DFT results

compound; space group; system; functional; remark; result; experimental value
CrB-type nickel monoboride; -; -; HSE12; -; computed band gap 0.0 eV; band gap 0 eV (metallic, no gap)
Au2CaP2Sr; P-3m1; -; r2SCAN meta-GGA; -; formation energy -1.0 eV/atom; -
C3In2; C2/m; -; optPBE-vdW; -; density of states within about 0.2 eV of the Fermi level 0.130 states/eV per atom; -
Hf2MnV3; R-3m; -; HISS; -; computed band gap 0.0 eV; -
In2Lu3Ru4Y3; I4/mmm; -; SOGGA; -; formation energy -0.4 eV/atom; -
KCdP; P-6m2; -; HSE06 hybrid DFT; -; formation energy -0.4 eV/atom; -
CdMgS2; R3m; at 1.5 GPa; r2SCAN meta-GGA; without LO-TO splitting; highest zone-center phonon 354 cm-1; -
AlBN2; Pmn21; +2% biaxial strain in the (100) plane; PET-OMAD-S (machine-learned potential); -; "energy relative to the unstrained cell 12.02 meV/atom; mean in-plane stress, positive in tension 11.59 GPa"; -
MgPZr3; Pm-3m; -; HSE06 hybrid DFT; -; "Poisson's ratio (Hill average) 0.256; longitudinal speed of sound in a polycrystal 6.248 km/s; transverse speed of sound in a polycrystal 3.576 km/s; elastic Debye temperature 413.8 K"; -
Al2As4BGa; P3m1; -; r2SCAN-L; -; formation energy -0.3 eV/atom; -
CuInZr; P63mc; on the lattice of ZrAuIn; r2SCAN meta-GGA; -; lowest optical phonon at the zone centre (negative if imaginary) 84.08 cm⁻¹; -
AlCuTa; Imma; -; MACE-MPA-0 (machine-learned potential); -; "shear modulus (Hill average) 101.7 GPa; Young's modulus (Hill average) 258.8 GPa; Poisson's ratio (Hill average) 0.273; longitudinal speed of sound in a polycrystal 5.592 km/s; transverse speed of sound in a polycrystal 3.126 km/s; elastic Debye temperature 425.4 K"; -
As2AuBa2Li; P-6m2; -; DFT-LDA; -; computed band gap 0.0 eV; -
SeSnSrTe; Pmm2; -; SevenNet-0 (machine-learned potential); -; bulk modulus 29 GPa; -
Ga3InN4; P-43m; -; PET-OMAD-S (machine-learned potential); -; volume 12 Å³/atom; -
Nb2NiPt; I4/mmm; -; PBEsol+DMFT; -; "largest lasting moment of a d shell in the paramagnet 0.115 μB; largest instantaneous moment of a d shell 1.732 μB; mass enhancement of the quasiparticles 1.193"; -
CaH6Mg2; P4/mmm; +2.4% biaxial strain in the (110) plane, other dimensions held; DFT-LDA; -; "energy relative to the unstrained cell 4.606 meV/atom; mean in-plane stress, positive in tension 2.814 GPa"; -
rock-salt CaO; Fm-3m; at 8 GPa; DFT-LDA; -; static dielectric constant 13; CaO (Fm-3m) at ambient pressure: static permittivity 11.8 (ceramic, at 1 MHz)
3R-niobium(IV) selenide; -; -0.5% uniaxial strain along [11-20]; rVV10; -; volume 23 Å³/atom; unstrained NbSe2 (R3m): volume 21.62 Å³/atom (diffraction)
elpasolite cesium lithium lanthanum chloride; Fm-3m; -; HSE06 hybrid DFT; -; volume 31 Å³/atom; -
Br2I2MoO; C2/m; -; PBEsol+DMFT; -; "largest lasting moment of a d shell in the paramagnet 0.170 μB; largest instantaneous moment of a d shell 1.724 μB; mass enhancement of the quasiparticles 1.090"; -
Nb2ZnGa5; Cmmm; -; DFT (PBEsol); -; formation energy -0.3 eV/atom; -
WTlOBr4; C2/m; -; r2SCAN meta-GGA; doubtful: it includes the strain energy of another functional's geometry; formation energy -1.1 eV/atom; -
InGaSb2; P3m1; -; DFT (PBEsol); -; "shear modulus (Hill average) 24.15 GPa; Young's modulus (Hill average) 61.66 GPa; elastic constant C11 79.72 GPa; elastic constant C12 31.64 GPa; elastic constant C13 23.32 GPa; elastic constant C33 98.40 GPa"; -
SSc2Si; R-3m; -; DFT (PBEsol); -; bulk modulus 90 GPa; -
MnCo2Ga3; P4/mmm; -; r2SCAN+rVV10; -; formation energy -0.2 eV/atom; -
Sc3O; P6322; -; DFT (PBEsol); without LO-TO splitting; highest zone-center phonon 362 cm-1; -
wurtzite beryllium monoxide; -; -; DFT (PBEsol); -; volume 7 Å³/atom; volume 6.90 Å³/atom (diffraction)
ZnO; F-43m; +2.4% uniaxial strain along [001], other dimensions held; HSE06 hybrid DFT; -; computed band gap 2.3 eV; unstrained ZnO (zinc blende, F-43m): band gap 3.27 eV
GaIn2LaSc2; I4/mmm; -; r2SCAN meta-GGA; -; volume 24 Å³/atom; -
MgN4SnY2; I-42m; -; r2SCAN meta-GGA; -; formation energy -1.0 eV/atom; -
B6Nb2Sc; P6/mmm; -; HSEsol; -; "elastic constant C33 483.4 GPa; elastic constant C44 277.9 GPa; Poisson's ratio (Hill average) 0.155; longitudinal speed of sound in a polycrystal 10.22 km/s; transverse speed of sound in a polycrystal 6.532 km/s; elastic Debye temperature 1023 K"; -